Computed values

(NH4)2CsCr(O2)4 (I-42m) by r2SCAN -> volume 10 Å³ per atom [experimental value: volume = 10.12 Å³/atom (173 K, diffraction)]
AcICl3 (P-1) by r2SCAN+rVV10 -> volume 32 Å³ per atom
Ag$_3$PS$_4$ (C2, No. 5) by r2SCAN+rVV10 -> density 4.82 g/cm³, cohesive energy 3.41 eV/atom
MnP-type RuP by PBE -> density 8.07 g/cm³, energy above competing phases -53 meV/atom, cohesive energy 5.69 eV/atom, states at Fermi level 0.65 per eV per atom [experimental value: density = 8.194 g/cm³ (x-ray)]
PuB$_{12}$ (Fm$\bar{3}$m, No. 225) by r2SCAN -> largest atomic moment 4.24 μB, magnetisation 0.50 T, size of the spin polarisation at Fermi level 17 %, lead of parallel spins over the best other order 103 meV per magnetic atom
Sr$_2$MgTeO$_6$ (C2/m, No. 12) by an optimally tuned hybrid (PBE-based, with a spin-orbit correction) -> calculated excess of the least direct gap over the band gap, by the optimally tuned hybrid 0.00 eV
Sr3V2H2O5 (Immm) by r2SCAN fit to orders, mean field -> mean-field Néel temperature by the fit to orders 607 K
Rb3Sc2CrO6 (R-3m) by r2SCAN (remark: the magnetic order is undecided) -> net moment 0.2 μB per atom
Cs3IrO5 (P4/mbm) by r2SCAN -> largest atomic moment 0.99 μB, magnetisation 0.11 T
chalcopyrite CuAlS$_2$ (I$\bar{4}$2d, No. 122) by r2SCAN -> net moment 0.0 μB per atom
GdFeB$_4$ (Cmmm, No. 65) by r2SCAN -> shear modulus 181.8 GPa, Young's modulus 415 GPa
CeMgAg$_2$ (Fm$\bar{3}$m, No. 225) by PBE -> net moment 0.0 μB per atom
UTa$_4$C$_2$N$_3$ (R$\bar{3}$m, No. 166) by r2SCAN (remark: the magnetic order is undecided) -> largest atomic moment 1.73 μB, magnetisation 0.00 T, size of the spin polarisation at Fermi level 0.0 %, lead of parallel spins over the best other order -1 meV per magnetic atom
Sc$_5$N$_3$S$_3$ (Cm, No. 8) by HSE06 -> calculated least direct gap 2.72 eV
Rb$_2$NiPtF$_6$ (P4/mmm, No. 123) by r2SCAN+U -> net moment 0.0 μB per atom
orthorhombic LaGaO3 (Pnma) by r2SCAN -> volume 12 Å³ per atom [experimental value: volume = 11.74 Å³/atom (diffraction)]
RhTe6 (R-3) by r2SCAN+rVV10 -> states at Fermi level 0.463 per eV per atom
Cs$_4$RbAu$_5$ (P4/m, No. 83) by HSEsol -> volume 37 Å³ per atom
HgPd4Te3 (Imm2) by r2SCAN -> volume 21 Å³ per atom
Tl₂PdI₄Cl₂ (Pc) by r2SCAN+rVV10 -> volume 33 Å³ per atom
tetragonal La$_4$Co$_3$O$_{10}$ by PBE -> volume 12 Å³ per atom
SrBe$_3$O$_4$ (P$\bar{6}$2c, No. 190) by r2SCAN -> density 3.65 g/cm³, energy above competing phases -12 meV/atom, cohesive energy 6.06 eV/atom
K4ZnP2 (R-3m) by r2SCAN+rVV10 -> volume 33 Å³ per atom [experimental value: volume = 34.53 Å³/atom (diffraction)]
Ca2Hf5O12 (P-1) by PBE -> density 7.94 g/cm³, energy above competing phases 26 meV/atom, cohesive energy 7.23 eV/atom
Li3VS4 (I-42m) by HSE06 -> calculated band gap 2.6 eV
Na$_2$PbCl$_4$ (I4/mmm, No. 139) by r2SCAN+rVV10 -> volume 26 Å³ per atom
RbFeS$_2$ (C2/c, No. 15) by r2SCAN -> energy of formation -1.1 eV per atom
NaOH·2H$_2$O (Pmm2, No. 25) by r2SCAN -> net moment 0.0 μB per atom
Hf2W2SiH5 (P4/nmm), metal: Li, role: anode, start: crystal by r2SCAN -> capacity for Li down to 0.05 V 177 mAh/g, change of volume with Li down to 0.05 V 72 %
FePO$_4$ (Cmcm, No. 63) by r2SCAN+U+rVV10 -> gain of a spin spiral over the lowest collinear order 0.0 meV per magnetic atom, twist of the spin spiral 0 ° per nm, angle from collinear of the spiral's nearest spins that turn 0.00 °, share of a twist's cost that competing couplings take away 65 %
ThI₂Cl₂ (I4₁22) by PBE -> density 4.00 g/cm³, energy above competing phases 12 meV/atom, cohesive energy 4.07 eV/atom
Ho3Pd8Sb4 (Pm-3m) by r2SCAN -> volume 19 Å³ per atom